## AuAgPb2 (space group Fm-3m)
MACE-MPA-0 (machine-learned potential) results
volume: 24.6 Å³/atom

## cubic TaW2Re (space group F-43m)
DFT (PBEsol) results
theoretical band gap: 0.00 eV

## MgZn3S4 (space group Cm)
DFT (PBEsol) results
volume: 20.1 Å³/atom

## In4AlN2As3 (space group C2)
DFT (PBEsol) results
volume: 20.8 Å³/atom

## hexagonal ordered InGa0.5Al0.5O3 (space group P-6m2), biaxially strained by -0.5% in the (0001) plane
DFT (PBE) results
strain normal to the (0001) plane: 0.446 %

## rock salt yttrium monoantimonide
DFT (PBE) results
volume: 30.0 Å³/atom
measured: volume = 29.28 Å³/atom (diffraction)

## orthorhombic lanthanum dititanate (space group Cmc21), biaxially strained by +1% in the (001) plane
r2SCAN meta-GGA results
longest distance from Ti to its first shell of neighbours: 2.221 Å

## monoclinic ZrMoO5 (space group Pm)
DFT (PBE) results
volume: 14.1 Å³/atom